Computed values

Calculations on α-GeTe [R3m] with SevenNet-l3i5 (machine-learned potential) yield an average volume per atom of 28.4 Å³/atom. When GeTe (Fm-3m) is measured, the volume is 27.16 Å³/atom (diffraction).
Calculations on Ge3Si13 [Cm] (+2% strain applied along the [100] axis) with r²SCAN yield an effective mass of electrons of 0.31 m₀.
With PBE, we obtain for C2TaV [R-3m] a unit-cell parameter a of 3.078 Å, a unit-cell edge length c of 14.89 Å, a density of 10.44 g cm⁻³, a mean nearest-neighbour distance of 2.151 Å, a shortest bond length from V to its first coordination sphere of 2.133 Å and a longest V bond length in the first coordination shell of 2.133 Å.
Calculations on wurtzite boron monophosphide [P6_3mc] with PBEsol yield an average volume per atom of 11.5 Å³/atom. In experiments on BP (F-43m), the volume is 11.68 Å³/atom (diffraction).
Calculations on HfMoN2 [P-6m2] (lattice fixed to that of HfZrN2) with AM05 (remark: doubtful: the average over energy may be far from the value at the Fermi level itself, and can even change the other way) yield a mean density of states in a window of roughly ±0.2 eV centred on EF of 0.721 states/eV per atom.
With PBE, we obtain for rock-salt YbSe [Fm-3m] (+2% biaxial strain in the (001) plane) a total energy per atom referenced to zero strain of 8.430 meV atom⁻¹ and a direction-averaged in-plane stress σip (positive for tension) of 2.539 GPa.
With MACE-MPA-0 (machine-learned potential), we obtain for Cd3MgO4 [P3m1] an average volume per atom of 15.8 Å³/atom.
Calculations on tellurium(II) bromide (TeBr2) [P4_2/mnm] with HSE06 yield a calculated smallest direct gap of 1.617 eV.
Calculations on Hf2SSe3 [P-3m1] (+1% (0001) biaxial strain) with PBE+D3(BJ) yield a strain perpendicular to the (0001) plane of -0.407 %.
Calculations on S4Sn3Te4Ti [C2/m] ([100], [010] shear strain component = +3.6%) with LAK yield a mean density of states in a window of roughly ±0.4 eV centred on EF of 0.318 states/eV per atom.
Calculations on MnCu7As4 [Amm2] with SevenNet-l3i5 (machine-learned potential) yield a bulk modulus of 97 GPa.
With r²SCAN, we obtain for Li2Al [Cmcm] a bulk modulus of 33 GPa.
With PET-MAD-S 1.6 (machine-learned potential), we obtain for Sn3In [Pm-3m] an average volume per atom of 26.9 Å³/atom.
Calculations on beta-chromium orthophosphate with PBEsol (remark: not the ground state) yield an effective mass of electrons of 1.19 m₀.
Calculations on Ge2SSe [Pmn2_1] (pressure: 3 GPa) with rVV10 (remark: without LO-TO splitting) yield a maximum zone-center phonon frequency (no LO-TO splitting) of 283 1/cm.
With SevenNet-0+D3(BJ) (machine-learned potential), we obtain for Mg2NbO6Sc [P4/mmm] an average volume per atom of 12.6 Å³/atom.
With MACE-MPA-0 (machine-learned potential), we obtain for CrSb2W [P-6m2] (remark: not the ground state; doubtful: it relaxed to a cell whose proportions differ from the given one's by over 8%; without LO-TO splitting) a maximum zone-center phonon frequency (no LO-TO splitting) of 201 1/cm.
Calculations on Hf2S7SeSn2 [Cm] (+2% strain applied along the [001] axis) with PBEsol yield a total energy per atom referenced to zero strain of 1.595 meV atom⁻¹ and an applied uniaxial stress (σ > 0 for tension) of 1.158 GPa.
With HSE06@PBE, we obtain for a sheet of HgBr2 a calculated band gap Eg of 3.28 eV.
Calculations on AlAsBrCu [I2_12_12_1] (+1.6% (001) biaxial strain) with PBE yield a calculated smallest direct gap of 1.142 eV.
With CHGNet 0.3.0 (machine-learned potential), we obtain for O5SbTa [I4mm] a lowest zone-center optical phonon frequency (negative if imaginary) of 78.97 1/cm.
Calculations on Na2InMnF8 [Cmcm] with r²SCAN yield a largest local spin magnetic moment μ_spin of 3.740 μB.
With AM05, we obtain for defect chalcopyrite zinc gallium sulfide (-2% (001) biaxial strain) a hole effective mass (harmonic mean over directions) of 0.437 m₀, a total energy per atom referenced to zero strain of 3.829 meV atom⁻¹ and a direction-averaged in-plane stress σip (positive for tension) of -1.475 GPa.
Calculations on GeN4Si2 [Pm] with PBE yield a calculated smallest direct gap of 3.719 eV.
With PBE, we obtain for CsGaSeTe [Fmmm] an average volume per atom of 36.0 Å³/atom.
Calculations on TlAlPAs [P3m1] with PBEsol yield a lowest zone-center optical phonon frequency (negative if imaginary) of 47.74 1/cm.
With MACE-MPA-0 (machine-learned potential), we obtain for manganese metatitanate-II (-3% (0001) biaxial strain) a total energy per atom referenced to zero strain of 21.31 meV atom⁻¹ and a direction-averaged in-plane stress σip (positive for tension) of -9.987 GPa.
Calculations on ClMn2P [P3m1] (magnetic ordering: ferromagnetic) with PBEsol yield a unit-cell parameter a of 3.153 Å, a unit-cell edge length c of 7.501 Å, a density of 4.533 g cm⁻³ and a mean nearest-neighbour distance of 2.254 Å.
Calculations on hafnium zirconate (HfZrO4) [P-4m2] (-0.8% (001) biaxial strain) with PET-MAD-S 1.6 (machine-learned potential) yield a total energy per atom referenced to zero strain of 2.660 meV atom⁻¹ and a direction-averaged in-plane stress σip (positive for tension) of -4.807 GPa.
With PBE, we obtain for a sheet of AuAlSe2 (+1.5% biaxial strain in its plane) a lowest zone-center optical phonon frequency (negative if imaginary) of -61.59 1/cm.
Calculations on C2N3Ti5 [R-3m] (-1% (0001) biaxial strain) with PBE yield a mean density of states in a window of roughly ±0.2 eV centred on EF of 0.286 states/eV per atom.
Calculations on D022 Al3Mo with RPBE yield an average volume per atom of 15.3 Å³/atom. As measured, Al3Mo (Cm) has a volume of 15.11 Å³/atom (diffraction).